HSE06 run on Mg3ZnS4 [P3m1] finished: computed band gap = 3.89 eV
HSE06 run on SnMoO4 [I41/a] finished: computed band gap = 2.44 eV
HSE06+D3 run on lithium titanyl arsenate [Cmme, No. 67] finished: computed least direct gap = 5.89 eV, computed band gap with spin-orbit coupling = 5.38 eV, density = 3.83 g/cm³, energy above competing phases = 58 meV/atom
r2SCAN run on calcium peroxide (10-1) surface [C2/c, No. 15] finished: ionization potential = 5.25 eV
r2SCAN run on Ag3VSe4 (100) surface [P-43m, No. 215] (remark: may be polar) finished: surface energy = 0.39 J/m²
r²SCAN+rVV10 run on CH3NH3Na2InSi(BF4)2F6 [R3m] finished: net moment = 0.00 μB per atom
r2SCAN run on NaNbSiO5 [Pnma, No. 62] finished: net moment = 0.00 μB per atom
LDA run on Al3B4 [R-3m, No. 166] finished: volume = 9.4 Å³ per atom
r2SCAN run on ZnMoO4 [P-1] finished: density = 4.34 g/cm³, energy above competing phases = -24 meV/atom, cohesive energy = 5.06 eV/atom [experimental value: density 4.34 g/cm³]
r²SCAN+D4 run on Si2CS2 [I-4m2, No. 119] finished: density = 2.68 g/cm³
HSE06 run on K4In4Ge19 [P-43n] finished: computed least direct gap = 0.61 eV
r²SCAN+rVV10 run on Th2Te3 [Pnma], (101) surface finished: surface energy = 0.63 J/m²
r2SCAN run on half-Heusler MnCoSb [F-43m] finished: shear modulus = 61 GPa, Young's modulus = 153 GPa
r2SCAN run on CsCuPTe2Se [P21/c] finished: energy of formation = -0.47 eV per atom
Boltzmann equation in r²SCAN run on MgAl2SiAs4 [Pmn21], temperature: 300 finished: mean lattice thermal conductivity in r2SCAN at 300 K = 28.3 W/(m K), lattice thermal conductivity in its worst direction at 300 K by the Boltzmann equation in r2SCAN = 28.11 W/(m K), ratio of the best direction's lattice thermal conductivity to the worst's at 300 K by the Boltzmann equation in r2SCAN = 1.01, mean width of the phonons, as a share of their frequency, at 300 K by the Boltzmann equation in r2SCAN = 0.45 %, share of the lattice thermal conductivity that is tunnelling between modes at 300 K by the Boltzmann equation in r2SCAN = 0.30 %
r2SCAN run on α-selenium dioxide finished: bulk modulus = 25 GPa
r2SCAN run on MnHf2S4 [Fd-3m, No. 227] finished: density = 6.23 g/cm³, energy above competing phases = 54 meV/atom, cohesive energy = 5.49 eV/atom, states at Fermi level = 0.51 per eV per atom
r²SCAN+U run on vanadium pentoxide [P42/mbc, No. 135] finished: volume = 14.7 Å³ per atom [experimental value: V2O5 (Pmmn): volume 12.91 Å³/atom (diffraction)]
r2SCAN run on Sc3O2S2 [C2/m, No. 12] finished: energy of formation = -2.94 eV per atom
r²SCAN, static, by perturbation theory run on Na4Zn3V3O12Cl [P-43n, No. 218] finished: powder-averaged static d = 2.17 pm/V, largest static d for like polarisations = 2.96 pm/V
HSE06 run on InAl2Sb3 [Amm2, No. 38] finished: computed band gap = 1.35 eV
r²SCAN+rVV10 run on KAcS2 (113) surface [P4/mmm, No. 123] (remark: perhaps lowered by a distortion) finished: surface energy = 0.59 J/m²
r²SCAN+rVV10 run on Na3VOS3 [R3m] finished: net moment = 0.00 μB per atom
r2SCAN run on calcium stannate [R-3, No. 148] finished: computed least direct gap = 4.09 eV
r²SCAN+rVV10 run on LiAgGa2Te4 [I-42m, No. 121] finished: shear modulus = 16 GPa, Young's modulus = 41 GPa
r2SCAN run on ScTiRuIr [F-43m] finished: volume = 15.4 Å³ per atom
HSEsol run on BiAsO3 [Cc, No. 9] finished: net moment = 0.00 μB per atom
r2SCAN run on Ag2Te3 [R-3m, No. 166] finished: energy of formation = 0.02 eV per atom
r²SCAN+rVV10 run on ZnAlAsSe [R3m, No. 160], temperature: 300, grain: 20 finished: lattice thermal conductivity along c at 300 K by the Boltzmann equation in r2SCAN = 16.57 W/(m K)
PBEsol run on Hf2AlC MAX phase [P63/mmc, No. 194] finished: shear modulus = 111 GPa, Young's modulus = 264 GPa
HSE06 run on YTiRuO6 [C2/m] finished: net moment = 0.00 μB per atom
r2SCAN run on GdAu3O6 [P-1, No. 2] finished: density = 10.20 g/cm³, energy above competing phases = 16 meV/atom, cohesive energy = 4.23 eV/atom